DFT results

V3SbRh12 (space group Im-3m) by mBEEF (remark: doubtful: it includes the strain energy of another functional's geometry) → formation energy -0.4 eV per atom
Ba2Cu2BiAs (space group P-6m2, no. 187), under 0.5 GPa by BLYP → density of states within about 0.4 eV of the Fermi level 0.184 states/eV per atom
CuNbO3 (space group C2/m, no. 12), ε_[100] = +3%, uniaxial by DFT-r2SCAN → energy relative to the unstrained cell 2.596 meV/atom, uniaxial stress, positive in tension 2.329 GPa
C5H4N2O3S2 (space group P-1, no. 2), -1.2% biaxial strain parallel to (001) by HSE06+D3(BJ) → calculated band gap 3.1 eV
Pb5Se6 (space group R-3m, no. 166) by vdW-DF2 → formation energy -0.5 eV per atom
Pb4Cu4TeSSe4 (space group P-1, no. 2) by MACE-MPA-0 (machine-learned potential) → volume 24 Å³ per atom
B-Ta2O5 (space group C2/c), +2% biaxial strain in the (100) plane, other dimensions held by DFT-r2SCAN → calculated smallest direct gap 3.647 eV [experiment: unstrained Ta2O5 (Amm2): band gap = 4.0 eV (powder, diffuse reflectance)]
YTa7O19 (space group P-6c2), +1.5% biaxial strain in the (0001) plane, other dimensions held by DFT-HSE06 → calculated smallest direct gap 4.746 eV